Computed values

| Crystal | Symmetry | Case | Method | Remark | Average volume per atom [Å³ per atom] | experimental value |
|---|---|---|---|---|---|---|
| YScB4 | P6/mmm | - | DFT (LDA) | - | 10.5 | - |
| Au2CoInPd | P3m1 | - | mBEEF | not the ground state | 17.9 | - |
| AgCd | R-3m | - | DFT-r2SCAN | - | 18.8 | AgCd (Pm-3m): volume 18.46 Å³/atom (diffraction) |
| Sr2Ta2O7 (strontium pyrotantalate) | Cmcm | external pressure of 20 GPa | r²SCAN+SOC | - | 12.2 | Sr2Ta2O7 (Cmc21) at ambient pressure: volume 13.84 Å³/atom (diffraction) |
| NbMo3 | Immm | - | DFT-r2SCAN | - | 16.1 | - |
| BaSrBiBr | R-3m | - | PET-MAD-S 1.6 (machine-learned potential) | - | 42.3 | - |
| Ca4FeN2NiPt2 | I4/mmm | - | DFT-r2SCAN | - | 17.5 | - |
| CeGa6Ir2La | Amm2 | (001) biaxial strain, ε = +2% | r²SCAN+SOC | - | 19.8 | - |
| Pb3SnSTe3 | R3m | -1% uniaxial strain along [0001] | r²SCAN+rVV10 | - | 31.3 | - |
| MoSi2-type AlAu2 | - | (001) biaxial strain, ε = -1% | DFT (LDA) | - | 15.7 | - |
| Mg4ZnSe5 | R3m | at 6 GPa | mBEEF | - | 23.3 | - |
| Ag3Ca2Ge4Mn | C222 | - | DFT-HSE06 | - | 20.5 | - |
| Mg2Rh | C2/m | - | DFT-HSE06 | - | 17.1 | - |
| AgCu3MgY | R3m | - | r²SCAN-L | - | 16.7 | - |
| InAlBP3 | Cm | - | DFT-PBEsol | - | 18.4 | - |
| Ta3W2Cu | P4/mmm | - | SOGGA | - | 15.9 | - |
| Au5W | P2/m | - | DFT-PBEsol | - | 16.8 | - |
| TiTaNi2Al4 | Pmm2 | -1% uniaxial strain along [001] | PET-OMat-S (machine-learned potential) | - | 14.6 | - |
| Cd4S2SeTe | P3m1 | - | Stillinger-Weber (force field) | - | 27.6 | - |
| CdMgSb4Si2 | I-4 | - | Hartree-Fock | - | 31.6 | - |
| I4KRb3 | Cmmm | - | WC | - | 47.6 | - |
| Li5Zn4 | P-3m1 | - | MACE-MPA-0 (machine-learned potential) | - | 15.0 | - |
| AuBrRb2 | Fm-3m | - | vdW-DF-cx | - | 32.6 | - |
| Cu3Ag3O2 | P1 | - | HSE12 | - | 13.3 | - |
| BaCu2S2 | I41/amd | - | DFT-r2SCAN | - | 25.0 | BaCu2S2 (Pnma): volume 19.51 Å³/atom (diffraction) |
| AuTi2 | I4/mmm | - | HISS | - | 16.8 | - |
| AsInSSn | R3m | - | DFT-r2SCAN | - | 27.5 | - |
| Ba2O6SbTl | I4/m | external pressure of 4 GPa | DFT-r2SCAN | - | 14.5 | - |
| HfInMg2Rh4 | P4/mmm | - | rVV10 | - | 16.4 | - |
| Ca2HfSe4 | I4/mmm | - | DFT-HSE06 | - | 27.8 | - |
| LiPbRhZr | F-43m | - | DFT (LDA) | - | 16.6 | - |
| ScNb3Zr2 | P-62m | - | r²SCAN+SOC | - | 20.7 | - |